DFT results

formula & space group & functional & atomic volume [Å3/atom] & experiment \\
\hline
TaAgO3 & R-3, no. 148 & HSE & 13.8 & TaAgO3 (R3c): volume 12.10 Å³/atom (diffraction) \\
WO2 & P21/c, no. 14 & r2SCAN+U & 12.0 & volume 11.09 Å³/atom (diffraction) \\
Be2SeS & I-42d & HSE06+D3 & 15.0 & - \\
Ag10RuP4O16F & C2, no. 5 & r2SCANh & 13.7 & - \\